Calculated properties

Q: What does HSE06 give for hexagonal RbScO2 (P63/mmc)?
A: The calculated minimum vertical gap between the valence and conduction bands is 5.56 eV.

Task: estimate the HSE06 result for CdI2-type FeBr2 (P-3m1).
Answer: calculated minimum vertical gap between the valence and conduction bands 3.58 eV

Task: estimate the r2SCAN result for hexagonal Ba2CoRuO6 (P63mc).
Answer: calculated minimum vertical gap between the valence and conduction bands 1.12 eV

Task: estimate the r²SCAN+U result for cubic LiAu2CrF6 (Fm-3m).
Answer: calculated minimum vertical gap between the valence and conduction bands 0.48 eV

Task: estimate the HSE06 result for K2NiF4-type Rb2MgF4.
Answer: calculated minimum vertical gap between the valence and conduction bands 8.59 eV, theoretical density 3.89 g cm⁻³ and energy above the convex hull of competing phases -18 meV per atom

Task: estimate the HSE06 result for monoclinic PbLa3Se3 (C2).
Answer: calculated minimum vertical gap between the valence and conduction bands 0.51 eV

Q: What does HSE06 give for cubic RbBaHfTaO6 (F-43m)?
A: The calculated minimum vertical gap between the valence and conduction bands is 4.32 eV.

Task: estimate the r2SCAN result for triclinic CaAl2O4 (P-1).
Answer: calculated minimum vertical gap between the valence and conduction bands 5.35 eV

Q: What does PBE give for trigonal Li2SnF6 (P-31m)?
A: The calculated minimum vertical gap between the valence and conduction bands is 5.11 eV.

Q: What does r²SCAN+rVV10 give for orthorhombic Cs2VS3 (Cmcm)?
A: The calculated minimum vertical gap between the valence and conduction bands is 0.99 eV.

Task: estimate the HSE06 result for Na3PdH5 (P4/mbm).
Answer: calculated minimum vertical gap between the valence and conduction bands 3.42 eV

Q: What does HSE06 give for CsSiTe3 (Cc)?
A: The calculated minimum vertical gap between the valence and conduction bands is 1.80 eV.

Q: What does HSE06 give for orthorhombic Bi2SiO5 (Cmc21)?
A: The calculated minimum vertical gap between the valence and conduction bands is 4.04 eV.

Task: estimate the HSE06 result for cubic Cu6TiWS8 (F-43m).
Answer: calculated minimum vertical gap between the valence and conduction bands 2.29 eV

Task: estimate the HSE06 result for SrBeB2C (Pnma).
Answer: calculated minimum vertical gap between the valence and conduction bands 1.10 eV

Task: estimate the HSE06 result for monoclinic CuNbO3 (C2/m).
Answer: calculated minimum vertical gap between the valence and conduction bands 2.25 eV
Experimentally, it has a smallest direct gap of 2.09 eV (powder, diffuse reflectance).